DFT results

- TaNb3N4 [P3m1]: GGA-PBEsol energy of formation -0.92 eV/atom
- Ca₄AlGa₃Si₄H₄ [P3m1, no. 156]: optB88-vdW (remark: doubtful: the gap is so narrow that the bands may be crossed or inverted) theoretical smallest direct gap 0.951 eV
- Tl₃AsO₃ [R3m, no. 160]: GGA-PBEsol lowest optical phonon at the zone centre (negative if imaginary) 16.02 cm⁻¹, mean electronic relative permittivity 7.839, long-wavelength refractive index (mean over directions) 2.800
- Cs₂SrPbCl₆ [P4/mmm, no. 123]: PET-OMAD-S (machine-learned potential) (remark: without LO-TO splitting) top optical phonon 249 cm-1
- inverse perovskite La₃InN, -1% equibiaxial strain in (001): optB88-vdW volume 27.2 Å³/atom; vs experimental value: unstrained La3InN (Pm-3m): volume 26.96 Å³/atom (diffraction)
- rhombohedral BaTiO₃: CHGNet 0.3.0+D3(BJ) (machine-learned potential) lowest optical phonon at the zone centre (negative if imaginary) 137.6 cm⁻¹
- wurtzite GaN, +1% equibiaxial strain in (0001): GGA-PBEsol volume 11.5 Å³/atom; vs experimental value: unstrained GaN (P63mc): volume 11.52 Å³/atom (diffraction)
- SrMgCuSb₂ [P3m1, no. 156]: GGA-PBE volume 28.1 Å³/atom
- Hf₂PtNiGe₂ [P4̄m2, no. 115], +2% equibiaxial strain in (001): r2SCAN0 theoretical band gap 1.29 eV
- Al₂PAs [P4̄m2, no. 115], +2.4% equibiaxial strain in (001): GW (G0W0@PBE) theoretical smallest direct gap 1.865 eV
- Ru₃Co [P6̄m2, no. 187]: SCAN density of states within about 0.2 eV of the Fermi level 0.790 states/eV per atom, mean Fermi velocity 5.077 10⁵ m/s, spin polarisation near the Fermi level -17.12 %, largest spin moment on one atom 1.706 μB
- Ba₂Sn₃ [Immm, no. 71]: GGA-PBE (remark: without LO-TO splitting) top optical phonon 111 cm-1
- K₄NiAs₂ [Cmcm, no. 63]: GGA-PBE energy of formation -0.29 eV/atom
- Ca₂SSe [P6̄m2, no. 187]: DFT-LDA bulk modulus 49 GPa
- TaNbP2 [P3m1]: WC (remark: doubtful: it includes the strain energy of another functional's geometry) energy of formation -0.15 eV/atom
- ZrSiTe [P4/nmm, no. 129]: PET-MAD-S 1.6 (machine-learned potential) (remark: doubtful: it relaxed to a cell whose proportions differ from the given one's by over 8%) volume 23.2 Å³/atom; vs experimental value: volume 21.58 Å³/atom (diffraction)
- ZrSi₂O₆ [C222, no. 21], shear strain of +1.5% between the [001] and [100] directions: PBE0@PBE theoretical smallest direct gap 7.720 eV
- Fe₃Ni₂ [C2/m, no. 12], under uniaxial strain of -0.75% in the [001] direction: GGA-PBE net moment 1.81 μB/atom; vs experimental value: unstrained Fe0.6Ni0.4 (alloy, Fm-3m): saturation moment per atom 1.82 μB
- HfSiO₄ [P6̄m2, no. 187]: GGA-PBEsol theoretical band gap 4.89 eV; vs experimental value: HfSiO4 (amorphous): band gap 6.0 eV
- In₂Al₄Sb₃As₃ [Cm, no. 8]: GGA-PBEsol mean electron mass 0.06 m_e
- RbAlO₂ [Pna2₁, no. 33]: GGA-PBE volume 16.1 Å³/atom; vs experimental value: RbAlO2 (Fd-3m): volume 15.47 Å³/atom (diffraction)
- Ti₃VO₈ [Cm, no. 8]: PBE+U largest spin moment on one atom 1.036 μB
- Ga₂NP [P3m1, no. 156]: PBE+D3(BJ) theoretical band gap 0.00 eV
- Co₂Ge [Pnma, no. 62]: GGA-PBEsol net moment 0.26 μB/atom